First-principles data

We ran r²SCAN on Ga27As26Te [#216] and found that its E_f is -0.43 eV atom⁻¹.

We ran r²SCAN on a (110)-oriented surface of Zn16S15F [#217] (another termination) and found that its surface formation energy is 0.50 J/m2.

We ran r²SCAN on Ca15CuS16 [I4/mmm] and found that its largest atomic magnetic moment is 0.47 Bohr magnetons, its net magnetization is 0.00 T and its energy of the lowest non-ferromagnetic order relative to the ferromagnetic state is -2 meV per magnetic atom.

We ran r2SCAN+rVV10 on beta-vanadia [#11] and found that its theoretical Eg (direct) is 2.11 eV. Experiment gives V2O5 (Pmmn) a smallest direct gap of 2.3 eV (powder, diffuse reflectance).